Computed values

- BiF3 (P63/mmc): GGA-PBEsol volume 12.8 Å3/atom; vs measured: BiF3 (Fm-3m): volume = 12.10 Å³/atom (295 K, diffraction)
- β-BeO, under biaxial strain of +1% in the (100) plane: GGA-PBEsol volume 7.2 Å3/atom; vs measured: unstrained BeO (P42/mnm): volume = 6.97 Å³/atom (diffraction)
- YLu2Au3 (P4/mmm): PET-OMAD-S (machine-learned potential) volume 21.6 Å3/atom
- Co5Pd4Ni (P3m1), +2% [1-100] uniaxial strain: EAM (force field) volume 12.9 Å3/atom
- LiPbBr3 (Pm-3m): PET-MAD-S 1.6 (machine-learned potential) volume 41.0 Å3/atom
- TaNbV2Cr2 (Imm2): PET-OMat-S (machine-learned potential) volume 14.6 Å3/atom
- stannite Ag2ZnGeS4: GGA-PBEsol volume 20.8 Å3/atom
- AgBiTe2 (R3m): optPBE-vdW volume 39.1 Å3/atom; vs measured: AgBiTe2 (P-3m1): volume = 29.89 Å³/atom (diffraction)
- HgScAlSe2Te2 (C2): MACE-MPA-0+D3(BJ) (machine-learned potential) volume 30.1 Å3/atom
- Mn3P (I-4), +1.6% [001] uniaxial strain: r²SCAN (remark: doubtful) volume 13.0 Å3/atom; vs measured: unstrained Mn3P (I-4): volume = 12.13 Å³/atom (diffraction)
- Ti3Nb3Pt2 (Pmm2): r²SCAN volume 16.6 Å3/atom
- C6H10Cl4N4Pd (P-1): rVV10 volume 12.4 Å3/atom
- CrAs2 (Pnnm), parallel spin alignment: GGA-PBEsol volume 16.7 Å3/atom
- Cu2InGaTe4 (I-42m): GGA-PBEsol volume 28.1 Å3/atom
- PbBi2HfO6 (R3): MACE-MPA-0 (machine-learned potential) volume 16.3 Å3/atom
- Na3WO4 (I-42m): r²SCAN volume 14.9 Å3/atom
- Zn7S3Se4 (Imm2), under biaxial strain of +1% in the (001) plane: Stillinger-Weber (force field) volume 21.7 Å3/atom
- Rh2AgCu3 (P4/mmm): r²SCAN volume 13.3 Å3/atom
- Ti2Te (P63/mmc): r2SCAN+SOC volume 20.2 Å3/atom
- NaCl-type SnTe, -1.6% [001] uniaxial strain: AM05 volume 31.2 Å3/atom; vs measured: unstrained SnTe (Fm-3m): volume = 31.11 Å³/atom (diffraction)
- Sr4Ag3Sn (Pmm2): r²SCAN volume 32.7 Å3/atom
- C4Br6 (C2/m): rVV10 volume 29.4 Å3/atom
- CdZn2Te3 (P3m1): MACE-MPA-0 (machine-learned potential) volume 32.1 Å3/atom
- Mg6SnO8 (Fm-3m), under biaxial strain of -1.5% in the (001) plane: HSE volume 10.2 Å3/atom
- Pb2BiNbO6 (C2/m): r²SCAN volume 15.1 Å3/atom
- Cd2Al2Se3Te2 (P-3m1): r2SCAN+D3(BJ) volume 27.1 Å3/atom
- Zr5Ge3 (P63/mcm), under 3 GPa pressure: GGA-PBEsol volume 18.9 Å3/atom
- CBr2OS (P21/c): vdW-DF2 volume 25.0 Å3/atom
- AuAgCu6In4 (P3m1): GGA-PBEsol volume 15.6 Å3/atom
- ZrTi3Co2Ni2Ge4 (Pm): r²SCAN volume 14.1 Å3/atom
- Ta7TiAu4 (I4mm): GGA-PBEsol volume 17.2 Å3/atom
- Mn3Pt7 (C2/m), no spin: r²SCAN volume 14.0 Å3/atom